Pd4PtNiMg6 (space group I4/mmm) / HSE06 / density of states N(E) averaged over approximately EF ± 0.4 eV 0.241 states/eV per atom / ΔH_mix relative to Mg3PtPd2 (P4/mmm) and Mg3NiPd2 (P4/mmm) -8.770 meV/atom
La4Zn4Ge2InSn (space group Imm2) / HSE06 / density of states N(E) averaged over approximately EF ± 0.4 eV 0.595 states/eV per atom
Y4Zr4Pb3Sb (space group I4mm) / HSE12s / density of states N(E) averaged over approximately EF ± 0.4 eV 0.597 states/eV per atom
V4S5Te3 (space group P3m1) / r²SCAN+D3(BJ) / density of states N(E) averaged over approximately EF ± 0.4 eV 0.616 states/eV per atom / spin polarization near the Fermi level 71.68 % / maximum local spin moment 1.318 μ_B
CdAlIr4Sr4Si2 (space group I4mm) / optB88-vdW / density of states N(E) averaged over approximately EF ± 0.4 eV 0.425 states/eV per atom
Ga3N2As (space group P3m1), +2% biaxial (10-10) strain at constant perpendicular cell length / PBEsol+D3(BJ) / density of states N(E) averaged over approximately EF ± 0.4 eV 0.112 states/eV per atom
V2TiZrS8 (space group C2/m) / r²SCAN+D3(BJ) / density of states N(E) averaged over approximately EF ± 0.4 eV 0.395 states/eV per atom / spin polarization near the Fermi level 81.08 % / highest Γ-point phonon frequency of the simulation cell 365.1 1/cm / maximum local spin moment 1.169 μ_B
Ni2AlGe (space group P4/mmm) / LDA / density of states N(E) averaged over approximately EF ± 0.4 eV 0.334 states/eV per atom
Ti3Co2PtGe3 (space group R32) / PBEsol / density of states N(E) averaged over approximately EF ± 0.4 eV 0.743 states/eV per atom / spin polarization near the Fermi level -1.34 % / VRH shear modulus G 81.08 GPa / Hill Young's modulus EH 211.6 GPa / highest Γ-point phonon frequency of the simulation cell 298.4 1/cm / maximum local spin moment 0.194 μ_B
SnRu2Mn (space group R-3m) / PBEsol / density of states N(E) averaged over approximately EF ± 0.4 eV 0.643 states/eV per atom / highest Γ-point phonon frequency of the simulation cell 232.7 1/cm / maximum local spin moment 3.227 μ_B; vs experiment: SnRu2Mn (Fm-3m): ordered moment = 3.4 μB (for Mn, 15 K, neutron powder diffraction)
Cr2NbC2N (space group Amm2) / r²SCAN+rVV10 / density of states N(E) averaged over approximately EF ± 0.4 eV 0.352 states/eV per atom
CuC2P3 (space group Cmcm) / LDA / density of states N(E) averaged over approximately EF ± 0.4 eV 0.314 states/eV per atom
TaW2N3 (space group R32) / SOGGA / density of states N(E) averaged over approximately EF ± 0.4 eV 0.439 states/eV per atom / VRH shear modulus G 209.9 GPa / Hill Young's modulus EH 535.9 GPa / highest Γ-point phonon frequency of the simulation cell 565.3 1/cm / ΔH_mix relative to WN (P-6m2) and TaN (P-6m2) -4.333 meV/atom / Hill-averaged Poisson ratio 0.276
Ti5HfC3N3 (space group P4mm) / r2SCAN / density of states N(E) averaged over approximately EF ± 0.4 eV 0.314 states/eV per atom
Ru2VZr (space group P4/mmm) / LDA (VWN) / density of states N(E) averaged over approximately EF ± 0.4 eV 1.324 states/eV per atom / spin polarization near the Fermi level 23.85 % / maximum local spin moment 0.502 μ_B
Sn4Ge7Si (space group P3m1), biaxially strained by -1% in the (0001) plane / BLYP / density of states N(E) averaged over approximately EF ± 0.4 eV 0.193 states/eV per atom / total energy per atom referenced to zero strain 1.561 meV/atom / half-trace of the in-plane stress tensor (compression negative) -0.917 GPa
Ga2La4Si3Ge3 (space group C2) / PBEsol / density of states N(E) averaged over approximately EF ± 0.4 eV 0.430 states/eV per atom
Zn6AuPdIr4 (space group I4/mmm), +2% uniaxial deformation along [001] / r²SCAN+SOC / density of states N(E) averaged over approximately EF ± 0.4 eV 0.458 states/eV per atom / total energy per atom referenced to zero strain 2.057 meV/atom / uniaxial stress (+ tensile, − compressive) 2.161 GPa
Tl3Ag3TeSe5 (space group Cm) / r²SCAN+SOC / density of states N(E) averaged over approximately EF ± 0.4 eV 0.513 states/eV per atom
NiCu2Y6Mg3 (space group Cmmm), biaxially strained by -0.5% in the (010) plane / optB88-vdW / density of states N(E) averaged over approximately EF ± 0.4 eV 0.859 states/eV per atom
IrSr2 (space group Fm-3m) / HSE06 / density of states N(E) averaged over approximately EF ± 0.4 eV 0.635 states/eV per atom
Zr4SiGe (space group Imma) / r2SCAN / density of states N(E) averaged over approximately EF ± 0.4 eV 0.688 states/eV per atom
Ni2Ta (space group Cmcm), at the lattice parameters of TaPt2 / r2SCAN / density of states N(E) averaged over approximately EF ± 0.4 eV 0.478 states/eV per atom / highest Γ-point phonon frequency of the simulation cell 181.6 1/cm
InZnLaEu (space group Imm2) / HSE12s / density of states N(E) averaged over approximately EF ± 0.4 eV 0.579 states/eV per atom / spin polarization near the Fermi level 13.89 % / maximum local spin moment 7.052 μ_B